Simulation summary

stannite copper cadmium germanium sulfide / HSE06 / calculated band gap 1.60 eV; vs experiment: Cu2CdGeS4 (orthorhombic, Pmn21): band gap = 2.05 eV
Mg4Ag3Al [#229] / r2SCAN / modulus of rigidity 31 GPa / modulus of elasticity 81 GPa
Ni28Si42N [#1], no spin / r2SCAN / volume 12.8 A^3/atom
YTi5N4 [#12] / r2SCAN / modulus of rigidity 121 GPa / modulus of elasticity 301 GPa
MgAl2S4 [Pnma] / GW (G₀W₀@r²SCAN) / calculated band gap 4.84 eV; vs experiment: band gap = 4.14 eV (single crystal, 300 K, optical energy gap)
ScMoO4 [P-1] / an optimally tuned hybrid with spin-orbit coupling / calculated band gap 1.99 eV
TaMoN [#129] / r2SCAN / volumetric mass density 13.06 g/cm3 / E_hull (compound itself excluded from the hull) 19 meV per atom / cohesive energy of the solid 7.01 eV/atom / DOS at the Fermi level 0.23 per eV per atom
Ti2Sn [#189] / HSE06 / calculated band gap 0.00 eV
ScZr2Si2 [P4/mbm], (210) surface / r2SCAN / workfunction 3.17 eV
MnP-type palladium monosilicide, (012) surface / r2SCAN / workfunction 4.64 eV
Co7Ge [#25], (100) surface / r2SCAN / surface energy σ 1.90 J m-2
ilmenite-type MnGeO3 [R-3] / r2SCAN / volumetric mass density 5.60 g/cm3 / E_hull (compound itself excluded from the hull) -11 meV per atom / cohesive energy of the solid 5.02 eV/atom; vs experiment: MnGeO3 (orthopyroxene (enstatite type), Pbca): density = 4.777 g/cm³ (X-ray lattice constants)
magnesium dimolybdate [#14], scandium at an interstitial site (Sc_i) / r²SCAN, against HSE06's band edges / distance of the deepest charge transition level from the closer band edge 2.35 eV
zinc telluride [#181], sodium at an interstitial site (Na_i) / r²SCAN+rVV10, against HSE06's band edges / depth of the donor charge transition level from the CBM 0.01 eV / acceptor ionization energy 1.42 eV / distance of the deepest charge transition level from the closer band edge 0.01 eV
Fe3Sn2 [#166] / PBEsol / highest magnetic moment on any atom 2.07 μ_B / magnetization 0.90 T / absolute spin polarisation at the Fermi level 26 % / E(lowest non-FM order) − E(FM) 13 meV per magnetic atom; vs experiment: ordered moment = 2.02 μB (rhombohedral, for Fe, 4.2 K), net moment = 1.26 μB/atom (roughly, at 5 K, by magnetometry, on a single crystal)
ZnIn2SnP4 [#121], start: r²SCAN / GW (G₀W₀@r²SCAN) / calculated band gap 1.53 eV